PBEsol run on yttrium scandium nitride Y2Sc3N5 (C2/m, monoclinic), Sc-site Hf (HfSc) (site 1 of 2), 1-in-9 replacement finished: a = 10.85 Å, unit-cell parameter b = 3.276 Å, unit-cell edge length c = 8.042 Å, mean dopant-site bond length (CN = 6) = 2.239 Å, relative variation of the volume per atom = -0.323 %
HSE06 run on Ga2AlAsSb2(100) (Imm2, orthorhombic), 8.5 Å thin film finished: EA = 3.86 eV
r2SCAN run on GaAlNP (R3m, rhombohedral), Al-site Si (SiAl), 1-in-7 replacement finished: near-Fermi-level density of states (DOS, window half-width ≈ 0.4 eV) = 0.132 states/eV per atom
HSE06 run on NaCl-type SnSe(001), 17.8 Å thin film finished: EA = 3.75 eV [experiment: SnSe (orthorhombic (GeS-type, Pnma)): electron affinity = 4.03 eV ((100) face, photoemission plus optical absorption)]
HSE06@PBE run on GaBP2 (P3m1, trigonal) finished: theoretical E_gap = 1.02 eV
PBE+D3(BJ) run on ordered AlSe0.5S0.5 (R3m, rhombohedral), 2D form, 3 monolayers (remark: doubtful) finished: valence band maximum below the vacuum level = 5.61 eV
PBE run on ordered TiGe0.5Si1.5 (C2, monoclinic) finished: a = 4.872 Å, unit-cell parameter b = 8.375 Å, unit-cell edge length c = 4.957 Å, mass per unit volume = 4.759 g/cc, nearest-neighbor distance averaged over all atoms = 2.570 Å, lattice parameter β (conventional cell) = 119.4 deg
PBEsol run on yttrium aluminum nitride YAl2N3 (Cmc21, orthorhombic) finished: heat of formation = -1.54 eV per atom